Calculated properties

DFT-PBE run on fluorite-type CoSi₂, under biaxial strain of -0.75% in the (001) plane (remark: without LO-TO splitting) finished: highest-frequency Γ mode without LO–TO splitting = 335 1/cm
DFT-PBEsol run on fluorite ThO₂ (remark: without LO-TO splitting) finished: highest-frequency Γ mode without LO–TO splitting = 451 1/cm [experiment: highest zone-centre phonon = 465.7 cm⁻¹ (Raman)]
SevenNet-l3i5 (machine-learned potential) run on Mg₂GeZnO₄ (R3m, #160) (remark: without LO-TO splitting) finished: highest-frequency Γ mode without LO–TO splitting = 573 1/cm
MACE-MPA-0 (machine-learned potential) run on Ti3Co3Ge2Si (P-6) (remark: without LO-TO splitting) finished: highest-frequency Γ mode without LO–TO splitting = 409 1/cm
PET-OMAD-S (machine-learned potential) run on LiPtAgGa (F4̄3m, #216) (remark: without LO-TO splitting) finished: highest-frequency Γ mode without LO–TO splitting = 350 1/cm
SevenNet-0 (machine-learned potential) run on LaNiCdSi (Cmmm, #65) (remark: without LO-TO splitting) finished: highest-frequency Γ mode without LO–TO splitting = 338 1/cm
PET-MAD-S 1.6 (machine-learned potential) run on In₄P₂NSb (Cm, #8) (remark: without LO-TO splitting) finished: highest-frequency Γ mode without LO–TO splitting = 494 1/cm
r²SCAN+rVV10 run on WS₂ (P6₃/mmc, #194), +4.5% [11̄00] uniaxial strain (remark: without LO-TO splitting) finished: highest-frequency Γ mode without LO–TO splitting = 433 1/cm [experiment: WS2 (P63/mmc): highest zone-centre phonon = 438 cm⁻¹ (at 300 K, by infrared reflectance, on a pressed pellet)]
PET-OMat-S (machine-learned potential) run on Au₃Ag₂Sn (C2/m, #12) (remark: without LO-TO splitting) finished: highest-frequency Γ mode without LO–TO splitting = 143 1/cm
DFT-r2SCAN run on SnC (P63mc) (remark: without LO-TO splitting) finished: highest-frequency Γ mode without LO–TO splitting = 657 1/cm
DFT (LDA) run on cubic Ag₂O (remark: without LO-TO splitting) finished: highest-frequency Γ mode without LO–TO splitting = 599 1/cm [experiment: highest zone-centre phonon = 540 cm⁻¹ (powder, 300 K, far-infrared absorption)]
EAM (force field) run on L10 AuCu, under biaxial strain of +0.5% in the (001) plane (remark: without LO-TO splitting) finished: highest-frequency Γ mode without LO–TO splitting = 214 1/cm
vdW-DF-cx run on NaTaS₃ (R3c, #161) (remark: without LO-TO splitting) finished: highest-frequency Γ mode without LO–TO splitting = 481 1/cm
PET-MAD-S 1.6 (machine-learned potential) run on Au₄N₃Br₃ (C2, #5) (remark: without LO-TO splitting) finished: highest-frequency Γ mode without LO–TO splitting = 576 1/cm
DFT (LDA) run on SiS2-type BeCl₂ (remark: without LO-TO splitting) finished: highest-frequency Γ mode without LO–TO splitting = 700 1/cm
DFT-PBEsol run on PbZrO₃ (Amm2, #38), -1.5% [010] uniaxial strain (remark: without LO-TO splitting) finished: highest-frequency Γ mode without LO–TO splitting = 572 1/cm